DFT results

The (0 0 1) facet of Co<sub>3</sub>Ni<sub>2</sub> intermetallic (C2/m, #12) (11.6 Å film) was studied in DFT-PBEsol, where its DOS near E<sub>F</sub> (about ±0.2 eV) equals 1.175 states/eV per atom, its spin polarisation in the vicinity of the Fermi level equals -71.49 % and its highest spin magnetic moment among all atomic sites equals 1.851 μ_B.
Mg<sub>2</sub>SnGeO<sub>4</sub> (Pm, #6) was studied in DFT (r2SCAN) (remark: doubtful: it includes the strain energy of another functional's geometry), where its enthalpy of mixing ΔH<sub>mix</sub> from the P21/m end members MgSnO<sub>2</sub> and MgGeO<sub>2</sub> equals 19.11 meV/atom.
Within PET-OMat-S (machine-learned potential), Rh<sub>3</sub>CuPd<sub>2</sub> intermetallic (P-62m, #189) is found to have a K<sub>0</sub> of 196 GPa.
titanium orthosilicate (Cmmm, #65) was studied in SevenNet-0 (machine-learned potential), where its isotropic shear modulus μ (Hill approximation) equals 136.3 GPa, its Young's modulus E in the Hill approximation equals 343.7 GPa, its VRH Poisson's ratio equals 0.261, its polycrystalline longitudinal sound velocity equals 10.07 km/s, its S-wave velocity of the polycrystalline material equals 5.728 km/s and its Debye characteristic temperature from elastic data equals 900.7 K.
A neutral Bi vacancy (VBi) (3-fold site) in lanthanum bismuth iron oxide LaBi<sub>2</sub>FeO<sub>6</sub> (R3, #146) (30-atom cell, from the pure elements) was studied in WC (remark: doubtful: it includes the strain energy of another functional's geometry), where its ΔE<sub>f</sub> equals 3.23 eV.
A Ga dopant on a Cd site (GaCd) in a sheet of cadmium bromide (1 in 12) was studied in DFT-PBE, where its E<sub>vac</sub> − E<sub>VBM</sub> equals 5.54 eV.
Within rVV10, SnGe<sub>3</sub>TeSe<sub>3</sub> (Pm, #6) is found to have a cell volume per atom of 27.1 A^3/atom.
The (11-20) facet of cadmium zinc selenide CdZn<sub>2</sub>Se<sub>3</sub> (P3m1, #156) (4.0 Å film) was studied in HSE06@PBE, where its E<sub>vac</sub> − E<sub>VBM</sub> equals 6.36 eV.
a stannous fluoride(0 0 1) slab (P4<sub>1</sub>2<sub>1</sub>2, #92) (10.6 Å film) was studied in HSE03, where its calculated E<sub>g</sub> equals 4.12 eV.
Within DFT-PBEsol, the (100) surface of NbWSi4 (C2/m) (16.0 Å film) is found to have a DOS near E<sub>F</sub> (about ±0.2 eV) of 0.449 states/eV per atom.
Within PET-OMAD-S (machine-learned potential), ordered SrBr<sub>1.5</sub>I<sub>0.5</sub> (P-6m2, #187) is found to have a ΔH<sub>f</sub> of -1.97 eV per atom.
The (110) surface of AlN (Fm-3m) (5.7 Å film) was studied in PET-OMat-S (machine-learned potential), where its γ<sub>surf</sub> equals 2.89 J/m².
Within HSE06@PBE, a free-standing 2D crystal of BiSbTe<sub>3</sub> (R3m, #160) (2 layers) is found to have a calculated E<sub>g</sub> of 0.69 eV.
Within rev-vdW-DF2, a free-standing 2D crystal of CdTeMoO<sub>6</sub> (P-42<sub>1</sub>m, #113) (1 layer) is found to have an EA of 5.03 eV.
the magnesium cadmium gallium oxide MgCdGa<sub>4</sub>O<sub>8</sub> (R3m, #160) was studied in WC, where its calculated E<sub>g</sub> equals 1.38 eV.
a rock-salt potassium fluoride(0 0 1) slab (10.8 Å film) was studied in HSE06@PBE, where its EA equals 0.68 eV.
Within DFT (LDA), a silicon-I(1 1 1) slab (12.6 Å film, hydrogen-capped) is found to have a surface formation energy with respect to the bulk and H<sub>2</sub> molecules of 0.052 J/m².
Measurements on bulk Sb2Se3 (Pnma) find a band gap of 1.18 eV (298 K). A free-standing 2D crystal of antimony selenide (Pnma, #62) (2 layers) was studied in HSE06@PBE, where its calculated E<sub>g</sub> equals 1.19 eV.
cadmium germanium nitride (P3m1, #156) was studied in PET-OMat-S (machine-learned potential), where its lowest Γ-point phonon frequency excluding acoustic modes (imaginary reported as negative) equals 88.52 cm-1.
A neutral Ge vacancy (VGe) in chromium germanide Cr<sub>3</sub>Ge (Pm-3n, #223) (32-atom cell, Cr-rich) was studied in MACE-MPA-0 (machine-learned potential), where its ΔE<sub>f</sub> equals 2.73 eV.
Experimentally, the (110) surface of GaP (F-43m) has an ionisation energy of 6.01 eV ((110) face). Within DFT (LDA), the (110) surface of zinc-blende GaP (F-43m) (3.9 Å film) is found to have an E<sub>vac</sub> − E<sub>VBM</sub> of 5.70 eV.
Within DFT (LDA), Ni<sub>3</sub>RuGeSi (Pmn2<sub>1</sub>, #31) (remark: doubtful: it includes the strain energy of another functional's geometry) is found to have a ΔH<sub>f</sub> of -0.45 eV per atom.
Within DFT (LDA), Ge3SSeTe (P3m1, no. 156) is found to have a calculated E<sub>g</sub> of 0.00 eV.
Within PET-MAD-S 1.6 (machine-learned potential), InGaSbBi (R3m, #160) (remark: without LO-TO splitting) is found to have an ω<sub>max</sub>(Γ) of 187 cm-1.
Measurements on Fe0.8Ni0.2 (alloy, ε (hcp), P63/mmc) find a bulk modulus of 171.8 GPa (high-pressure phase, extrapolated to zero pressure, diamond-anvil XRD). Fe<sub>4</sub>Ni intermetallic (C2/m, #12) was studied in PET-OMat-S (machine-learned potential), where its K<sub>0</sub> equals 156 GPa.
Within HSE06@PBE, a sheet of Al2TeSe (R3m) (1 layer) is found to have a calculated min. direct gap of 2.679 eV.
InGaSb2 (C2) was studied in DFT-PBEsol, where its K<sub>0</sub> equals 47 GPa.
lanthanum aluminum germanide (I4<sub>1</sub>md, #109) was studied in DFT (r2SCAN) (remark: doubtful: it includes the strain energy of another functional's geometry), where its ΔH<sub>f</sub> equals -0.79 eV per atom.
Within PBE0@PBE, a MgZn<sub>2</sub>S<sub>2</sub>Se(11-20) slab (P3m1, #156) (3.9 Å film) is found to have a calculated E<sub>g</sub> of 4.62 eV.
SnSi<sub>5</sub>Ge<sub>2</sub>C<sub>4</sub> (Pm, #6) was studied in DFT-PBE, where its cell volume per atom equals 15.4 A^3/atom.
Within r2SCAN+rVV10, the (1 1 0) facet of Ti<sub>4</sub>AgCu intermetallic (P4/mmm, #123) (4.1 Å film) (remark: doubtful: it includes the strain energy of another functional's geometry) is found to have a γ<sub>surf</sub> of 2.19 J/m².
an ordered Sn<sub>0.5</sub>Ge<sub>0.5</sub>(10-10) slab (P6<sub>3</sub>/mmc, #194) (10.0 Å film) was studied in DFT-PBEsol, where its γ<sub>surf</sub> equals 0.40 J/m².